Simulation summary

Crystal & Space group & System & Theory & Remark & Result & observed \\
\hline
orthorhombic TaW$_{5}$ & Cmmm & - & PBEsol & - & volume 15.9 Å³/atom & - \\
trigonal CaSn$_{2}$Se$_{3}$ & P$\bar{3}$m1 & - & SCAN+rVV10 & - & volume 27.0 Å³/atom & - \\
orthorhombic Ag$_{2}$FeSnS$_{4}$ & Fmm2 & - & TM & - & largest spin moment on one atom 3.107 μB & - \\
monoclinic Mg$_{3}$Pd$_{6}$Ag$_{2}$Au & C2/m & (001)-plane biaxial strain: +0.8% & HSE06 & - & computed band gap 0.00 eV & - \\
cubic Rh$_{2}$CuSi & Fm$\bar{3}$m & - & RPA@r²SCAN & - & formation energy -0.54 eV/atom & - \\
trigonal Ga$_{3}$N$_{2}$As & P3m1 & (10$\bar{1}$0)-plane biaxial strain: +1% & HSEsol & - & density of states within about 0.4 eV of the Fermi level 0.067 states/eV per atom; energy relative to the unstrained cell 2.414 meV/atom; mean in-plane stress, positive in tension 2.661 GPa & - \\
cubic Mn3Ga & Fm-3m & - & HSE06 & - & density of states within about 0.2 eV of the Fermi level 0.317 states/eV per atom; spin polarisation near the Fermi level -7.65 %; largest spin moment on one atom 4.427 μB & Mn3Ga (D0_22, I4/mmm): ordered moment = 3.29 μB (for Mn, 2b site, total magnitude, tilted 21 deg from c-axis, neutron diffraction) \\
rhombohedral LiYTe$_{2}$ & R3m & - & r²SCAN+D3(BJ) & - & hole mass (harmonic mean over directions) 1.037 m_e & - \\
tetragonal Ba$_{3}$Mn$_{2}$S$_{6}$ & I4/mmm & - & r2SCAN & - & volume 25.6 Å³/atom & - \\
monoclinic CsVTe$_{2}$ & C2/c & - & HSE12s & - & largest spin moment on one atom 2.116 μB & - \\
Nb3AsN & Pm-3m & - & MACE-MPA-0 (machine-learned potential) & without LO-TO splitting & highest zone-center phonon frequency 562 cm-1 & - \\
trigonal SrZn$_{2}$N$_{2}$ & P$\bar{3}$m1 & - & PBEsol & without LO-TO splitting & highest zone-center phonon frequency 459 cm-1 & - \\
tetragonal Hf$_{2}$TaCN$_{2}$ & I4mm & - & HSE06 & doubtful: it includes the strain energy of another functional's geometry & formation energy -1.31 eV/atom & - \\
monoclinic BiSb$_{3}$Te$_{6}$ & Pm & - & PBE0-1/3 & - & computed band gap 1.25 eV & BiSb3Te6 (alloy, R-3m): band gap = 0.17 eV (FTIR absorption edge) \\
tetragonal LuMgNO & P4/mmm & - & r2SCAN & - & hole mass (harmonic mean over directions) 0.302 m_e & - \\
tetragonal SrMgPtGe$_{2}$ & I$\bar{4}$m2 & (001)-plane biaxial strain: +0.75% & r2SCAN & - & density of states within about 0.2 eV of the Fermi level 0.325 states/eV per atom; energy relative to the unstrained cell 1.018 meV/atom; mean in-plane stress, positive in tension 0.959 GPa & - \\
tetragonal RbCaH$_{2}$F & P4/mmm & -0.8% axial strain in the [100] direction & HSE06 & - & computed smallest direct gap 4.238 eV & - \\
cubic TaMn$_{4}$Ru & F$\bar{4}$3m & - & HSE06 & - & lowest optical phonon at the zone centre (negative if imaginary) 154.2 cm⁻¹ & - \\
monoclinic Ca$_{5}$AsP$_{7}$ & Cm & - & LAK & doubtful: it includes the strain energy of another functional's geometry & energy of mixing from Ca5P8 and Ca5As8 in the C2/m structure 2.298 meV/atom & - \\
cubic InGa$_{3}$N$_{4}$ & P$\bar{4}$3m & uniaxial [110] strain of +2%, laterally clamped & PBEsol & - & energy relative to the unstrained cell 4.150 meV/atom; uniaxial stress, positive in tension 6.016 GPa & - \\
tetragonal Li$_{2}$InGaO$_{4}$ & I$\bar{4}$ & under 6 GPa pressure & HSE06+BSE & - & refractive index at 589 nm with excitons 1.969 & - \\
monoclinic AgBS$_{2}$ & C2/c & - & PBEsol & - & mean electronic relative permittivity 6.208; long-wavelength refractive index (mean over directions) 2.492 & - \\
monoclinic Hf$_{3}$N$_{4}$ & C2/m & (001)-plane biaxial strain: -1.5% & r2SCAN & without LO-TO splitting & highest zone-center phonon frequency 777 cm-1 & - \\
B2 NiMn & Pm-3m & +3% uniaxial strain along [001] & HSE06 & - & lowest optical phonon at the zone centre (negative if imaginary) 250.0 cm⁻¹ & - \\